Calculations on SnCs2Br3I3 [R3m] (+2% (11-20) biaxial strain, out-of-plane dimension fixed) with DFT-PBEsol yield an electron effective mass m* of 0.25 mₑ.
With DFT-PBE, we obtain for YScGa4N6 [Cm] (+2.4% biaxial strain in the (001) plane, other dimensions held) an electron effective mass m* of 0.39 mₑ.
Calculations on AuBr [P42/ncm] (-1.2% biaxial strain in the (001) plane) with r2SCAN+D3(BJ) yield an electron effective mass m* of 0.65 mₑ.
Calculations on bismuth tellurium chloride (BiTeCl) [P63mc] (ε_[0001] = -0.75%, uniaxial) with r2SCAN+SOC yield an electron effective mass m* of 0.41 mₑ. Experimentally, BiTeCl (P63mc) has an electron mass of 0.2 m_e (doped, in the basal plane, Shubnikov-de Haas oscillations).
With RPBE, we obtain for Ca2SbF [P4/mmm] an electron effective mass m* of 0.13 mₑ.
With DFT-PBEsol, we obtain for FeBi2LaO6 [R3] (pressure: 15 GPa) (remark: doubtful) an electron effective mass m* of 3.98 mₑ.
Calculations on PbSnO2 [Cmc21] (+4.5% biaxial strain parallel to (001)) with rev-vdW-DF2 yield an electron effective mass m* of 0.30 mₑ.
Calculations on Al4YN5 [R-3m] with DFT-PBE yield an electron effective mass m* of 0.49 mₑ.
Calculations on AlInSc5N7 [Cm] (-1.6% biaxial strain parallel to (001)) with DFT-r2SCAN yield an electron effective mass m* of 0.43 mₑ.
With PBE+D3(BJ), we obtain for Al4Se3S [P3m1] (+1.5% biaxial strain in the (0001) plane) an electron effective mass m* of 0.70 mₑ.
With RPBE+D3, we obtain for SnSiO4 [P21] (at 3 GPa) an electron effective mass m* of 0.53 mₑ.
With DFT-PBE, we obtain for Te2MoO9 [P-3m1] (at 9 GPa) an electron effective mass m* of 0.22 mₑ.
Calculations on SbTiNbO6 [P-1] (+0.5% biaxial strain parallel to (001)) with DFT-PBEsol (remark: doubtful: the result may have an error that comes from the set-up or the analysis) yield an electron effective mass m* of 1.32 mₑ.
With rev-vdW-DF2, we obtain for Ge8SSe7 [Cm] (under uniaxial strain of -2.25% in the [010] direction, other dimensions fixed) an electron effective mass m* of 0.23 mₑ.
Calculations on 3C-SiC [F-43m] (-3% biaxial strain in the (111) plane) with GFN1-xTB (tight binding) yield an electron effective mass m* of 0.42 mₑ. Experimentally, unstrained SiC (3C, F-43m) has an electron mass of 0.32 m_e (conductivity).
Calculations on GaInN2 [Cm] with DFT-r2SCAN yield an electron effective mass m* of 0.09 mₑ.
Calculations on TiZr2HfO8 [I-42m] (ε_[110] = +1%, uniaxial) with DFT-PBEsol (remark: doubtful) yield an electron effective mass m* of 2.89 mₑ.
Calculations on germanium(II) fluoride (GeF2) [P212121] (ε_[001] = +4.5%, uniaxial) with rev-vdW-DF2 yield an electron effective mass m* of 1.16 mₑ.
With revPBE, we obtain for Sn2Ge2STe3 [Cm] (remark: doubtful) an electron effective mass m* of 0.34 mₑ.
Calculations on SnSi9 [I-4] with DFT-r2SCAN (remark: doubtful) yield an electron effective mass m* of 0.26 mₑ.
With GLLB-SC, we obtain for Zn3CdS2Se2 [P3m1] (-1.2% biaxial strain parallel to (0001)) an electron effective mass m* of 0.14 mₑ.
Calculations on Al6P2As3Sb [Cm] (on the lattice of Ga6P2As3Sb) with r2SCAN+D3(BJ) yield an electron effective mass m* of 0.33 mₑ.
With PBE+D3, we obtain for β-trisilicon tetranitride [P63/m] (under +0.75% shear between [11-20] and [1-100]) an electron effective mass m* of 0.49 mₑ. In experiments on Si3N4 (amorphous), the electron mass is 0.5 m_e (film, approximate value).
With DFT-PBE, we obtain for AlBiO3 [R3m] (pressure: 2.5 GPa) an electron effective mass m* of 0.27 mₑ.
With DFT-PBE, we obtain for Ti2ScKO6 [Amm2] an electron effective mass m* of 5.00 mₑ.
With DFT-PBE, we obtain for AlGa2ScN4 [Pm] an electron effective mass m* of 0.22 mₑ.
With DFT-r2SCAN, we obtain for zirconium orthogermanate (ZrGeO4) [R-3m] (under +3.6% shear between [1-100] and [0001]) an electron effective mass m* of 0.73 mₑ.
With optB88-vdW, we obtain for Ba2ZrSnO6 [P4/mmm] (on the lattice of Pb2ZrSnO6) an electron effective mass m* of 0.31 mₑ.
Calculations on AlGa3InP5 [R3m] (+2.25% biaxial strain parallel to (0001)) with DFT-r2SCAN yield an electron effective mass m* of 0.19 mₑ.
With PW91, we obtain for Cd2RbCsF6 [Fm-3m] (ε_[111] = +2%, uniaxial) an electron effective mass m* of 0.41 mₑ.
With LAK, we obtain for Ba2YNbO6 [Fm-3m] (+1% biaxial strain in the (111) plane) (remark: doubtful: the result may have an error that comes from the set-up or the analysis) an electron effective mass m* of 0.79 mₑ.
Calculations on SnMgS2 [P4/nmm] with rVV10 yield an electron effective mass m* of 0.52 mₑ.